First-principles data

According to PBEsol, NaCl-type gallium telluride (remark: without LO-TO splitting) has a highest-frequency Γ mode without LO–TO splitting of 90 1/cm. Experiment gives GaTe (C2/m) a highest zone-centre phonon of 284 cm⁻¹ (Raman scattering).

At the SevenNet-0 (machine-learned potential) level, SrCdS2O8 [R-3] (remark: without LO-TO splitting) shows a highest-frequency Γ mode without LO–TO splitting of 1110 1/cm.